First-principles data

Task: estimate the PBEsol result for fcc cobalt.
Answer: B_0 249 GPa
When it is measured, the bulk modulus is 182 GPa (300 K).

Q: What does r²SCAN give for a sheet of Ga4TeSe2S (remark: doubtful)?
A: The VBM depth below vacuum is 5.77 eV.

Task: estimate the PBEsol result for Pd2Ni2SiGe3 (space group No. 6) ((001) biaxial strain, ε = +1%).
Answer: V/N 14.3 Å^3/atom

Q: What does PBE give for 2H-silicon carbide (space group No. 186) (starting prototype: wurtzite)?
A: The calculated lowest direct band-gap energy E_dir is 4.011 eV.
As measured, SiC (cubic, F-43m) has a smallest direct gap of 6.0 eV (300 K).